First-principles data

With r2SCAN's bands fitted to HSE06's (with spin-orbit coupling), we obtain for monoclinic Hg2AsP3 (#4) (temperature: 600, bands: hse06, carriers: holes, doping: 19) an Eg used (HSE06+SOC) of 1.54 eV.

Calculations on CdSc2O4 (Pnma) with r²SCAN yield a modulus of rigidity of 63 GPa and a Young's modulus of 167 GPa.

Calculations on MoRhSi (Pnma) with r²SCAN (remark: the magnetic order is undecided) yield a maximum atomic magnetic moment μ_max of 0.55 Bohr magnetons, a Js of 0.00 T, a magnitude of the spin polarisation P at the Fermi energy of 0.00 % and an energy by which FM order is favored over the best competing order of -9 meV per magnetic atom.

Calculations on monoclinic BiCd2BF4 (#5) (wavelength: 580, thickness: 600, diameter: 10, bias: 0.5, gap: HSE06, bands: semilocal) with a photodiode's simulation (drift-diffusion, with HSE06's gap and AMSET on r2SCAN's bands) (remark: without piezoelectric scattering) yield a bandwidth (BW) as a photodiode of 6.99 GHz, a η × f_3dB of 6.99 GHz and a saturation current density J_sat of 364.7 A/cm².

Calculations on MnTe2O5 (Pbcn) with r2SCAN+U (remark: without LO-TO splitting) yield an ω_max(Γ) of 785 cm-1.

With r2SCANh, we obtain for triclinic Tl3MoNF5 (#1) (remark: the magnetic order is undecided) a magnetic moment of 0.1 Bohr magnetons per atom.

With r²SCAN, we obtain for MgTe (Fm-3m) (carriers: holes, per-atom: 0.1) a r2SCAN Tc for p-type doping of 0.1 holes per atom of 0.9 K, a superconducting critical temperature Tc at a hole doping of 0.1 per atom (anisotropic theory, r2SCAN) of 0.9 K, a λ (r2SCAN, 0.1 holes/atom) of 0.47 and an Allen–Dynes log-average phonon frequency (0.1 holes/atom, r2SCAN) of 9.8 meV.

Calculations on ZnGeN2 (I-42d) (carriers: electrons) with full matrix elements in PBEsol, on HSE06's bands yield a μn computed using full matrix elements of 1300 cm²/Vs.

In experiments on MgSiO3 (enstatite, Pbca), the thermal conductivity is 4.5 W/(m K) (298 K, average of literature measurements, mostly 20-35 C). With Boltzmann equation in PET-MAD, on a structure that the potential relaxed and DFT didn't, we obtain for rhombohedral MgSiO3 (#148) (temperature: 300) an average lattice thermal conductivity at 300 K from the Boltzmann transport equation with a machine-learned potential of 23.28 W m⁻¹ K⁻¹, a BTE-calculated κ_latt in the direction of easiest heat flow at 300 K (ML interatomic potential) of 25.55 W m⁻¹ K⁻¹, a lattice thermal conductivity along the least conductive direction at 300 K (BTE, machine-learned potential) of 18.75 W m⁻¹ K⁻¹, a lattice thermal conductivity anisotropy ratio κ_max/κ_min at 300 K (BTE, machine-learned potential) of 1.36, a Tr(κL)/3 of the isotope-pure crystal at 300 K from the phonon Boltzmann equation with an ML interatomic potential of 23.74 W m⁻¹ K⁻¹ and an average phonon broadening relative to mode frequency at 300 K from the BTE with a machine-learning force field of 0.94 %.

Calculations on Al4V2O11 (P321) (temperature: 300) with Boltzmann equation in r2SCAN+D4 yield a lattice thermal conductivity (κxx + κyy + κzz)/3 at 300 K (r2SCAN, BTE) of 8.67 W m⁻¹ K⁻¹, a smallest principal value of the lattice thermal conductivity tensor at 300 K from r²SCAN with van der Waals interactions of 2.03 W m⁻¹ K⁻¹, a κL anisotropy (max/min) at 300 K from the r²SCAN phonon BTE of 5.90, a mean phonon Γ/ω (r2SCAN+vdW, 300 K) of 1.3 % and a ratio of coherence conductivity κc to total lattice thermal conductivity κL at 300 K (BTE with the r2SCAN functional) of 4.48 %.

With r²SCAN, we obtain for tetragonal CuNi6O12 (#119) a formation energy of -0.9 eV/atom.

With linear response in r2SCAN, we obtain for hexagonal LaAg3Zn2 (#191) (spin-orbit: if heavy) a r2SCAN electron-phonon coupling constant λ including any spin-orbit correction of 0.52.

In experiments on ScAg2In (Fm-3m), the volume is 18.97 Å³/atom (diffraction). With r²SCAN, we obtain for cubic ScAg2In (#225) a V/N of 19 Å³ per atom.

Calculations on ScAsO4 (Cmmm) with r²SCAN yield a bulk modulus B of 206 GPa.

With HSE06, we obtain for tetragonal AlTaO4 (#109) a formation energy of -3.0 eV/atom.

Calculations on the hexagonal NbRhGe(20-21) surface (#189) with r2SCAN+rVV10 yield a surface energy γ of 2.2 J/m².

Calculations on Pr2Fe2O3Te2 (I4/mmm) with r²SCAN yield a density of 6.71 g cm⁻³ and a decomposition energy ΔEd (compound minus competing phases) of 92 meV/atom.

With r2SCAN+rVV10, we obtain for orthorhombic ZnGaSnAs3 (#17) a density of 5.49 g cm⁻³, a decomposition energy ΔEd (compound minus competing phases) of 5 meV/atom and a cohesive energy of 3.19 eV/atom.

With DD-r2SCANH, we obtain for cubic Be4B6O13 (#217) a calculated band gap of 10.7 eV.

With r2SCAN+rVV10, we obtain for monoclinic MgGa2Al4SiN8 (#6) a bulk modulus B of 202 GPa.

With HSE06, we obtain for monoclinic SrCaLuInTe4 (#10) a calculated band gap of 1.3 eV.

With Boltzmann equation in PET-MAD, on a structure that the potential relaxed and DFT didn't, we obtain for monoclinic CsScBr4 (#14) (temperature: 300) a fractional contribution of the wave-like channel to κph at T = 300 K from the BTE using a machine-learning potential (MLP) of 45.31 %, a 4ph share of the total scattering rate of heat-carrying phonons at 300 K (phonon BTE with an ML potential) of 16.8 %, a thermal-conductivity-weighted median phonon mean free path at 300 K from the BTE with a machine-learning interatomic potential of 2.5 nm, a κph(300 K) along a from Boltzmann transport with a machine-learned force field of 0.20 W m⁻¹ K⁻¹, a κ_lat along the b axis at 300 K from the phonon Boltzmann equation with a machine-learned potential of 0.44 W m⁻¹ K⁻¹ and a κL,c(300 K) from MLIP + phonon BTE of 0.18 W m⁻¹ K⁻¹.

With r²SCAN, we obtain for orthorhombic ThZr2Pd (#63) a density of 9.19 g cm⁻³, a decomposition energy ΔEd (compound minus competing phases) of 64 meV/atom, a cohesive energy of 5.67 eV/atom and a N(EF) of 1.11 per eV per atom.

As measured, CrB2 (P6/mmm) has a shear modulus of 175 GPa (single crystal, 300 K, rectangular parallelepiped resonance) and a Young's modulus of 540 GPa. Calculations on AlB2-type CrB2 with r²SCAN yield a modulus of rigidity of 198.1 GPa and a Young's modulus of 461 GPa.

With Meep, on r2SCAN with the gap of HSE06, we obtain for 24R-SiC a flat-lens zone efficiency at λ = 532 nm of 65 %.

With r²SCAN, we obtain for rhombohedral Bi5GaF6 (#155) a density of 7.83 g cm⁻³, a decomposition energy ΔEd (compound minus competing phases) of 231 meV/atom and a cohesive energy of 3.23 eV/atom.

With r²SCAN, we obtain for CaMgScN2 (P3m1) (spin-orbit: if heavy) a r2SCAN square-wire resistivity ρ (w = 8 nm, T = 300 K, any SOC correction included) of 37.1 uOhm cm.

With r²SCAN, we obtain for BaPt2Ag (R-3m) a density of 10.34 g cm⁻³, a cohesive energy of 4.56 eV/atom and a N(EF) of 0.407 per eV per atom.

Calculations on orthorhombic BiCuSe2 (#62) with r²SCAN yield a magnetic moment of 0.0 Bohr magnetons per atom.

With isotropic Eliashberg theory in r2SCAN, we obtain for rhombohedral Zr3Mo3GeC5 (#160) a Tc obtained from the isotropic Eliashberg equations with the r²SCAN functional of 22.5 K.

With AMSET (on r2SCAN's bands), we obtain for tetragonal Zn6Ge5SiAs12 (#82) (wavelength: 630, thickness: 500, diameter: 5, bias: 0, gap: HSE06, bands: semilocal) an electron drift mobility in the photodiode of 10494.1 cm²/Vs and a photodiode hole mobility μh of 766.0 cm²/Vs.

Calculations on ReTcSe2S2 (P-1) with vdW-DF-cx yield a formation energy of -0.5 eV/atom.